MgO (space group Fm-3m); HSE06; V/N: 9.3 Å^3/atom; vs measured: volume 9.28 Å³/atom (77 K, diffraction)
FeB (space group #187), ε$_{biax}$ = +2.25% in the (11$\bar{2}$0) plane; SCAN; V/N: 8.2 Å^3/atom; vs measured: unstrained FeB (Pnma): volume 8.23 Å³/atom (300 K, diffraction)
Cu$_{4}$Ni (space group #87), ε$_{biax}$ = +1.2% in the (001) plane; r2SCAN; V/N: 11.3 Å^3/atom
InAl2P3 (space group Imm2), at 4 GPa; PET-OMAD-S (machine-learned potential); V/N: 20.9 Å^3/atom
La$_{2}$Y$_{2}$PSbBi$_{2}$ (space group #10), ε$_{biax}$ = +2.4% in the (100) plane; PET-MAD-S 1.6 (machine-learned potential); V/N: 32.3 Å^3/atom
Ti$_{2}$HfN$_{2}$ (space group #71); HISS; V/N: 12.1 Å^3/atom
1T-WS$_{2}$; HSE06+D3(BJ); V/N: 16.6 Å^3/atom; vs measured: WS2 (R3m): volume 17.74 Å³/atom (diffraction)
ZrAuGe2 (space group P4/mmm); TM; V/N: 17.4 Å^3/atom
BaCaBeSb2 (space group Cmc21), at 0.5 GPa; HSE06; V/N: 29.6 Å^3/atom
ordered Zn$_{0.5}$Hg$_{0.5}$Te (space group #115); PET-OMAD-S (machine-learned potential); V/N: 31.2 Å^3/atom
Ag$_{8}$Ni (space group #139); EAM (force field); V/N: 16.6 Å^3/atom
WCu4 (space group I4/m); MACE-MPA-0 (machine-learned potential) (remark: doubtful: it relaxed to a cell whose proportions differ from the given one's by over 8%); V/N: 12.7 Å^3/atom
ZrAlGa2 (space group P4/mmm); BEEF-vdW; V/N: 17.5 Å^3/atom
YSeF (space group P63mc); r2SCAN; V/N: 20.9 Å^3/atom; vs measured: YSeF (Pnma): volume 21.28 Å³/atom (diffraction)
YNi3Cu2 (space group P6/mmm); WC; V/N: 13.5 Å^3/atom
AlInZn$_{3}$S$_{6}$ (space group #160); rVV10; V/N: 21.1 Å^3/atom